Calculated properties

Compound & Symmetry & System & measured & Functional & Remark & Result \\
\hline
Al4PAs2Sb & R3m & - & - & DFT (PBEsol) & - & cell volume per atom 24 A^3/atom \\
BS & P-3m1 & - & BS (rhombohedral, gamma-GaS type, R-3m): highest zone-centre phonon 1047 cm⁻¹ (powder, 300 K, Raman spectroscopy) & r²SCAN+D3(BJ) & without LO-TO splitting & top zone-centre optical mode 1049 cm-1 \\
intermetallic MgSc2Ni & P4/mmm & - & - & MACE-MPA-0 (machine-learned potential) & - & ΔHf -0.3 eV/atom \\
intermetallic HfCo2Cu & P4/mmm & - & - & DFT (PBEsol) & - & magnetic moment 0.2 μB/atom \\
cubic aluminum nitride & F-43m & -2% uniaxial strain parallel to [110] & unstrained AlN (zinc blende, F-43m): band gap 5.34 eV (indirect) & evGW0@r²SCAN & - & theoretical E_gap 5.1 eV \\
Ag2In2SeS3 & C2 & biaxially strained by +1.5% in the (001) plane & - & r2SCAN meta-GGA & without LO-TO splitting & top zone-centre optical mode 312 cm-1 \\
ScGaAl2N4 & Cmmm & +2.4% uniaxial strain along [100] & - & r2SCAN meta-GGA & - & maximum first-shell bond length around gallium 2.114 Å; average lateral strain -0.480 % \\
ZrMoSe4 (zirconium molybdenum selenide) & C2/m & - & - & PBEsol+DMFT & - & theoretical E_gap 0.0 eV \\
intermetallic ZrFe4Au & F-43m & (001) in-plane biaxial strain of -1.5%, no out-of-plane cell relaxation & - & PBEsol+DMFT & - & largest screened d-shell local moment in the paramagnetic phase 1.505 μB; largest instantaneous d-electron local moment 2.230 μB; quasi-particle mass in units of the bare band mass 3.549 \\
Mg2PH & R-3m & - & - & PET-MAD-S 1.6+D3(BJ) (machine-learned potential) & - & cell volume per atom 20 A^3/atom \\
magnesium metastannate (MgSnO3) & R-3c & - & MgSnO3 (phase not stated): optical gap 3.38 eV (film, direct allowed, spray-deposited from 1:1 Mg:Sn solution, annealed at 500 C, Tauc plot) & GW (G0W0 from PBE) & - & theoretical E_gap 3.9 eV \\
Rb2FeIr3As4 & C222 & - & - & DFT (PBEsol) & doubtful & formation energy referenced to the I4/mmm phases of RbIr2As2 and RbFe2As2 -21.38 meV atom⁻¹ \\
ScZr3O (scandium zirconium oxide) & Pm-3m & - & - & PET-OMAD-S (machine-learned potential) & - & Voigt–Reuss–Hill shear modulus 48.57 GPa; VRH-averaged elastic modulus E 128.1 GPa; second-order elastic constant C11 165.6 GPa; second-order elastic constant C12 93.97 GPa; second-order elastic constant C44 59.54 GPa; Hill-averaged Poisson ratio 0.319 \\
BaMgGeSe4 & P4/nbm & - & - & PET-OMAD-S+D3(BJ) (machine-learned potential) & without LO-TO splitting & top zone-centre optical mode 347 cm-1 \\
Pd3Nb2O8 (palladium niobium oxide) & P-1 & - & - & SevenNet-l3i5 (machine-learned potential) & - & lowest optical phonon frequency at Γ (imaginary shown as negative) 73.13 cm-1 \\
Zn4Se3Te & Pmm2 & strained +5.4% in shear between [100] and [001] & - & DFT-LDA & - & lowest optical phonon frequency at Γ (imaginary shown as negative) 54.16 cm-1 \\
AgAlSiTe4 & I-4 & - & - & PET-OMAD-S (machine-learned potential) & - & ΔHf -0.2 eV/atom \\
Co2HfSi2 (cobalt hafnium silicide) & I4/mmm & biaxially strained by +3% in the (100) plane & - & r²SCAN-L & - & cell volume per atom 14 A^3/atom \\
KZnAs (potassium zinc arsenide) & P63/mmc & - & - & HSE06 hybrid DFT & - & ΔHf -0.6 eV/atom \\
intermetallic ZrRuFeSn & F-43m & +2.4% strain along [110], no Poisson relaxation & - & r²SCAN+rVV10 & - & strain energy per atom 9.435 meV atom⁻¹; tension-positive uniaxial stress 7.783 GPa \\
FeCu4S4 (iron copper sulfide) & I-42m & under 3 GPa & - & r2SCAN meta-GGA & - & lowest optical phonon frequency at Γ (imaginary shown as negative) 81.02 cm-1 \\
Lu3AsS2 & P-3m1 & - & - & PET-OMat-S (machine-learned potential) & - & bulk modulus B0 94 GPa \\
zirconium germanate (ZrGeO4) & I41/a & - & - & HSE06 hybrid DFT & - & theoretical minimum direct energy gap 5.974 eV \\
LaRuZnB2 (lanthanum ruthenium zinc boride) & I-4m2 & - & - & r2SCAN meta-GGA & - & phonon-limited basal-plane resistivity at room temperature 36.30 micro-ohm cm; c-axis resistivity due to electron-phonon scattering at room temperature 76.67 micro-ohm cm; total EPC strength λ 0.759; electronic MFP λe (T = 300 K) 2.757 nm \\
MgCd4Se2Te3 & I-4m2 & - & - & r2SCAN meta-GGA & - & ΔHf -0.8 eV/atom \\
YAuO2 (yttrium gold oxide) & R-3m & - & - & r2SCAN meta-GGA & - & average electron effective mass 0.42 m0 \\
NaMgAs & R-3m & - & - & DFT (PBEsol) & - & lowest optical phonon frequency at Γ (imaginary shown as negative) 84.86 cm-1; direction-averaged lattice contribution to the thermal conductivity at room temperature 4.612 W/m-K; phonon thermal conductivity perpendicular to the c-axis at room temperature 5.316 W/m-K; phonon thermal conductivity along the c-axis at room temperature 3.204 W/m-K; directionally averaged lattice thermal conductivity at room temperature without isotope scattering 4.635 W/m-K \\
KAuSe2 (potassium gold selenide) & P4/mbm & biaxially strained by -1% in the (100) plane & - & r2SCAN meta-GGA & - & theoretical minimum direct energy gap 1.331 eV \\
ScBiS3 (scandium bismuth sulfide) & R3c & -0.8% uniaxial strain parallel to [1-100] & - & r2SCAN meta-GGA & - & theoretical minimum direct energy gap 1.899 eV \\
intermetallic Mn2CoAl3 & P4/mmm & - & - & DFT (PBEsol) & without LO-TO splitting & top zone-centre optical mode 377 cm-1 \\
Al5NP3As & R3m & - & - & optB88-vdW & doubtful: it includes the strain energy of another functional's geometry & ΔHf -0.7 eV/atom \\
NbVB2 (niobium vanadium boride) & Amm2 & - & - & DFT (PBEsol) & - & electronic DOS in a window of about ±0.2 eV centered on the Fermi energy 0.292 states/eV per atom; mean Fermi speed 4.348 10⁵ m/s; Voigt–Reuss–Hill shear modulus 217.1 GPa; VRH-averaged elastic modulus E 517.0 GPa; polarization-averaged intraband plasma energy 4.270 eV; product of resistivity and electron mean free path, averaged over directions 13.53 10⁻¹⁶ Ω m² \\